Compound & Space group & Case & Method & Remark & Result & experiment \\
\hline
(10-12)-oriented Zr2SiAs surface & P6_3/mmc & - & DFT (r2SCAN) & - & WF 3.11 eV & - \\
(01-12)-oriented Ba3NiTa2O9 surface & P-3m1 & - & r2SCAN+U & may be polar & surface energy σ 1.51 J/m² & - \\
RhVO4 & C2/m & - & r2SCAN+U & - & magnetic moment 0.00 Bohr magnetons per atom & - \\
Fe2Co3NiGaSi & Pmn2_1 & - & DFT (r2SCAN) & - & magnetic moment 1.42 Bohr magnetons per atom & - \\
(10-13)-oriented TaPt7 surface & P-6m2 & - & DFT (r2SCAN) & - & surface energy σ 1.82 J/m² & - \\
(212)-oriented Fe4B surface & P-42_1c & - & DFT (r2SCAN) & - & surface energy σ 2.32 J/m² & - \\
WMoO6 & P2_1/c & neutral missing O atom (v_O), O-rich growth conditions & DFT (r2SCAN) & - & defect formation energy 2.94 eV & - \\
SrY2Sc2Si2S & P4/mmm & - & DFT (r2SCAN) & - & mean atomic volume 24.2 Å³/atom & - \\
NaAgGa2O4 & P-3m1 & - & hybrid DFT (HSE06) & - & calculated energy band gap 2.81 eV & - \\
AgHF2 & Pa-3 & (110) surface & DFT (r2SCAN) & - & surface energy σ 0.25 J/m² & - \\
MgIrZn & Imma & neutral missing Mg atom (v_Mg) & DFT (r2SCAN) & - & vacancy-induced change in total magnetic moment 0.17 Bohr magnetons & - \\
Hf7Ni8Sn4Sb4 & I-4m2 & - & r2SCAN+rVV10 & - & bulk modulus 133 GPa & - \\
(210)-oriented MgHg3Se4 surface & P-43m & - & DFT (r2SCAN) & - & surface energy σ 0.25 J/m² & - \\
3R-NbS2 & R3m & - & r2SCAN+rVV10 & - & largest local moment 0.43 Bohr magnetons; magnetisation μ_0M 0.00 T; min(E_non-FM) − E_FM -9 meV per magnetic atom & - \\
GaReO5 & I-4 & - & DFT (r2SCAN) & - & mean specific surface energy of the Wulff polyhedron 0.27 J/m²; largest {hkl} Wulff area fraction 69 %; equilibrium crystal shape (ECS) flatness 1.29; equilibrium crystal shape (ECS) elongation 1; particle sphericity from the Wulff construction 0.90; E_form (5 nm NP) -1.710 eV atom⁻¹ & - \\
TaVO5 & P2_1/c & - & r2SCAN+U+rVV10 & - & mean atomic volume 15.8 Å³/atom & TaVO5 (Pnma): volume = 16.19 Å³/atom (diffraction) \\
GaSi23 & Pm-3n & (110) surface & DFT (r2SCAN) & perhaps lowered by a distortion & surface energy σ 1.12 J/m² & - \\
Na3Ni2O6 & C2/m & - & DFT (r2SCAN) & - & modulus of elasticity in shear 55 GPa; tensile modulus 141 GPa & - \\
chalcopyrite-type CuPN2 & - & - & DFT (r2SCAN) & - & ΔE_f -0.27 eV atom⁻¹ & - \\
NaGaO2 & Pna2_1 & - & r2SCAN+rVV10 & - & modulus of elasticity in shear 33 GPa; tensile modulus 87 GPa & - \\
(001)-oriented Zr2Zn3 surface & I4/mmm & sites: 1 & RPA, on RPBE's structures & - & RPA adsorption energy of H -0.17 eV; E_ads^RPA(OH) -0.36 eV; RPA relative adsorption energy E_ad(H) − E_ad(OH) 0.19 eV & - \\
PdSn4Te4 & P-43m & (100) surface & r2SCAN+rVV10 & - & ionisation energy 4.26 eV & - \\
La3GdW6O24 & P1 & - & DFT (r2SCAN) & - & bulk modulus 65 GPa & - \\
(001)-oriented TlGaF4 surface & I4/mcm & - & DFT (r2SCAN) & - & surface energy σ 0.18 J/m² & - \\